Simulation summary

Calculations on KAgBrI (space group R3m) (external pressure of 1.5 GPa) with DFT-LDA yield a volume of 28 Å³/atom. In the lab, AuSn (P63/mmc) shows a volume of 22.35 Å³/atom (diffraction). Calculations on δ-AuSn (space group P63/mmc) with DFT (PBE) yield a volume of 24 Å³/atom. When LaAlO3 (Pm-3m) is measured, the volume is 11.08 Å³/atom (diffraction). With RPBE, we obtain for LaAlO3 (space group P3m1) a volume of 14 Å³/atom. When GaN (P63mc) is measured, the volume is 11.52 Å³/atom (diffraction). Calculations on B1 gallium(III) nitride with DFT (PBE) yield a volume of 10 Å³/atom. Calculations on SrCaRu2O6 (space group I-42m) with MACE-MPA-0 (machine-learned potential) yield a volume of 12 Å³/atom. Experimentally, C (Fd-3m) at ambient pressure has a volume of 5.67 Å³/atom (323 K, diffraction). With r2SCAN+rVV10, we obtain for C (space group Fd-3m) (at 1.5 GPa) a volume of 6 Å³/atom. Calculations on ScMnNiGa2 (space group P4/nmm) with DFT (PBE) yield a volume of 16 Å³/atom. Calculations on MgCd4Zn3O8 (space group Pm) (-1.2% uniaxial strain along [001]) with SevenNet-0 (machine-learned potential) yield a volume of 14 Å³/atom. Calculations on Al2SeS (space group P3m1) with PET-OMAD-S+D3(BJ) (machine-learned potential) yield a volume of 22 Å³/atom. Calculations on Pb2OS (space group P-4m2) with DFT-LDA yield a volume of 22 Å³/atom. With DFT (PBE), we obtain for Lu2IrCoC2 (space group Pmmm) a volume of 15 Å³/atom. Calculations on SnGeS2 (space group Pmn21) (external pressure of 2 GPa) with DFT-LDA yield a volume of 20 Å³/atom. Calculations on Ge3SnO8 (space group C2/m) with DFT (PBEsol) yield a volume of 10 Å³/atom. Calculations on Sn3Ge5 (space group P3m1) (at 2 GPa) with DFT (PBEsol) yield a volume of 26 Å³/atom. In the lab, ZrO2 (Fm-3m) shows a volume of 11.34 Å³/atom (diffraction). With PET-OMat-S (machine-learned potential), we obtain for cubic ZrO2 (space group Fm-3m) a volume of 11 Å³/atom. Measurements on unstrained HfO2 (P21/c) find a volume of 11.53 Å³/atom (diffraction). Calculations on cotunnite hafnia (-2.25% isotropic strain within the (100) plane) with r2SCAN meta-GGA yield a volume of 9 Å³/atom. As measured, TiO2 (P42/mnm) at ambient pressure has a volume of 10.41 Å³/atom (diffraction). Calculations on rutile titania (space group P42/mnm) (external pressure of 3 GPa) with DFT (PBEsol) yield a volume of 10 Å³/atom. With MACE-MPA-0 (machine-learned potential), we obtain for Mg4HfSnO8 (space group C2/m) a volume of 12 Å³/atom. Calculations on TaCrC2 (space group P-6m2) (external pressure of 10 GPa) with DFT (PBE) yield a volume of 11 Å³/atom. With rigid-ion Morse (force field), we obtain for SrCaTi2O6 (space group Cmmm) (+1% isotropic strain within the (001) plane) a volume of 12 Å³/atom. With PET-OMat-S (machine-learned potential), we obtain for ZrTi5N6 (space group C2/m) a volume of 10 Å³/atom. Measurements on ZrOS (P213) find a volume of 15.40 Å³/atom (diffraction). Calculations on tetragonal ZrOS (space group P4/nmm) with DFT (PBE) yield a volume of 14 Å³/atom. With DFT (PBE), we obtain for Ti3VSi2Ge2 (space group Pmmm) a volume of 15 Å³/atom. With MACE-MPA-0 (machine-learned potential), we obtain for FeCoNi2 (space group Pmma) a volume of 11 Å³/atom. Calculations on Mn3ZnF8 (space group P-42m) with PET-OMat-S (machine-learned potential) yield a volume of 12 Å³/atom. Calculations on Fe2InP (space group P21) (-2.4% isotropic strain within the (100) plane) with DFT (PBEsol) yield a volume of 13 Å³/atom. Calculations on Ge3Sn3N8 (space group Pm) with PET-OMat-S (machine-learned potential) yield a volume of 15 Å³/atom. Calculations on InGaNAs (space group P3m1) (-0.5% biaxial strain in the (11-20) plane) with r2SCAN meta-GGA yield a volume of 19 Å³/atom. With DFT (PBE), we obtain for SrCaNb2O6 (space group P4/mmm) a volume of 13 Å³/atom. With DFT-LDA, we obtain for GeSSe (space group P3m1) a volume of 20 Å³/atom. Calculations on InGaPSb (space group P3m1) (+2.4% biaxial strain in the (0001) plane) with PET-OMat-S (machine-learned potential) yield a volume of 29 Å³/atom. With DFT (PBEsol), we obtain for Rh2Ni (space group P-3m1) a volume of 13 Å³/atom.